When VTiB2 (P4/mmm, No. 123) is calculated with MACE-MPA-0 (machine-learned potential), the V/N is 11 Å³/atom. We ran PET-OMAD-S (machine-learned potential) on CuAu-ordered Ga2PAs (P-4m2) (-1% biaxial strain in the (001) plane) and found that its V/N is 21 Å³/atom. As measured, SnCu (P63/mmc) has a volume of 19.33 Å³/atom (diffraction). When NiAs-type SnCu (P63/mmc) is calculated with DFT-r2SCAN, the V/N is 19 Å³/atom. When NiLa (Cmcm, No. 63) is calculated with DFT-r2SCAN, the V/N is 23 Å³/atom. When K (Im-3m) at ambient pressure is measured, the volume is 75.62 Å³/atom (diffraction). We ran r²SCAN+rVV10 on K (Im-3m, No. 229) (P = 6 GPa) and found that its V/N is 42 Å³/atom. As measured, unstrained Rb2S (Fm-3m) has a volume of 37.31 Å³/atom (diffraction). When antifluorite Rb2S (Fm-3m, No. 225) (+1.6% equibiaxial strain in (001)) is calculated with SevenNet-0 (machine-learned potential), the V/N is 41 Å³/atom. As measured, ZnS (P63mc) has a volume of 19.81 Å³/atom (diffraction). When wurtzite ZnS (P63mc, No. 186) is calculated with vdW-DF-cx, the V/N is 19 Å³/atom. We ran EAM (force field) on Al3Ti (Cmmm, No. 65) and found that its V/N is 17 Å³/atom.